| Formula | Space group | Method | Result | lab value |
|---|---|---|---|---|
| MnSrSbF | P4/nmm | HSE06 hybrid DFT | calculated smallest direct gap 1.55 eV | - |
| strontium dichloride | Pnma | r2SCAN+rVV10 | crystallographic density Dx 2.99 g/cc; E_compound − E_competing phases 32 meV atom⁻¹; cohesion energy 4.42 eV/atom | SrCl2 (Fm-3m): density = 3.094 g/cm³, cohesive energy = 295.9 kcal/mol |
| LiLaO2 | P21/c | Boltzmann equation in r2SCAN | κl,avg at T = 300 K (r²SCAN) 2.62 W m-1 K-1 | - |
| Lu7Pd2Te2 | Imm2 | r2SCAN+rVV10, from the Fermi surface | average plasma frequency 2.16 eV | - |
| La7Pt3 | P63mc | r2SCAN meta-GGA | mean atomic volume 30.7 Å³ per atom | - |
| LiGeBr3 | P1 | r2SCAN+rVV10 | mean atomic volume 26.9 Å³ per atom | - |
| pyrophanite (manganese(II) titanate) | - | r2SCAN+U | mean atomic volume 10.9 Å³ per atom | volume = 10.89 Å³/atom (diffraction) |
| MoO3·H2O | Cmc21 | r2SCAN+rVV10 | mean atomic volume 11.0 Å³ per atom | - |